Computed values

Calculations on AgGaSeS (I212121) (-1% biaxial strain in the (001) plane) with LDA yield an atomic volume of 21.9 Å^3/atom.
Calculations on BaSr2Ti3O9 (P-3m1, no. 164) (under biaxial strain of +0.75% in the (0001) plane) with r²SCAN yield an atomic volume of 12.4 Å^3/atom.
Calculations on Ti2PtAl5 (P2, no. 3) with GGA-PBE yield an atomic volume of 15.9 Å^3/atom.
With PET-MAD-S 1.6 (machine-learned potential), we obtain for Cs2BaSnI6 (P4/m, no. 83) (under biaxial strain of +0.5% in the (001) plane) an atomic volume of 52.1 Å^3/atom.
Calculations on ordered HgS0.25Se0.25Te0.5 (Cm, no. 8) with Stillinger-Weber (force field) yield an atomic volume of 29.9 Å^3/atom.
Calculations on body-centered cubic Ta (under 8 GPa pressure) with EAM (force field) yield an atomic volume of 17.4 Å^3/atom. Experiment gives Ta (Im-3m) at ambient pressure a volume of 18.06 Å³/atom (diffraction).
With rigid-ion Morse (force field), we obtain for SiO2 (P3_221, no. 154) (under 9 GPa pressure) an atomic volume of 10.9 Å^3/atom. In the lab, SiO2 (P3121) at ambient pressure shows a volume of 12.62 Å³/atom (diffraction).
Calculations on ordered Ta0.5Nb0.5P (Imm2, no. 44) ([100] axis strained uniaxially by +0.5%) with r²SCAN yield an atomic volume of 15.9 Å^3/atom.